DFT results

When chalcopyrite-type CuPN2 (uniaxially strained by +1.5% along [110]) is calculated with DFT (r2SCAN), the atomic volume is 9.6 A^3/atom.
When W2Ti2Ge3Si5 [P4mm] is calculated with SevenNet-l3i5 (machine-learned potential), the bulk modulus K is 174 GPa.
We ran hybrid DFT (HSE06) on WPtCu [P4/nmm] (remark: doubtful: it includes the strain energy of another functional's geometry) and found that its ΔH_f is -0.18 eV per atom.
When PtS [P42/m] (uniaxially strained by -3% along [110]) is calculated with GFN1-xTB (tight binding), the lowest ω_opt(Γ) (< 0 if imaginary) is 58.22 cm^-1.
When CuSiO3 [Pmma] (+0.5% biaxial strain parallel to (001)) is calculated with rVV10 (remark: not the ground state), the magnetic moment per atom is 0.20 μ_B/atom.
We ran DFT (PBEsol) on LiCaSeCl [R3m] and found that its elastic constant C33 is 35.70 GPa, its elastic constant C44 is 4.27 GPa, its Poisson's ratio (Hill) is 0.427, its polycrystalline P-wave velocity is 3.377 km s⁻¹, its transverse sound velocity v_t of the polycrystalline aggregate is 1.204 km s⁻¹ and its Debye temperature from elastic wave velocities is 132.3 K.
When hexagonal WSi2 (uniaxially strained by +1.6% along [11-20]) is calculated with DFT (r2SCAN) (remark: without LO-TO splitting), the highest Γ-point phonon frequency is 424 cm^-1. In the lab, WSi2 (I4/mmm) shows a highest zone-centre phonon of 450 cm⁻¹ (film, Raman scattering).
When Ca2LaTaO6 [R-3] (-0.8% biaxial strain parallel to (0001)) is calculated with MACE-MPA-0 (machine-learned potential), the energy difference ΔE with respect to the unstrained lattice is 1.649 meV/atom and the mean in-plane stress (negative in compression) is -2.256 GPa.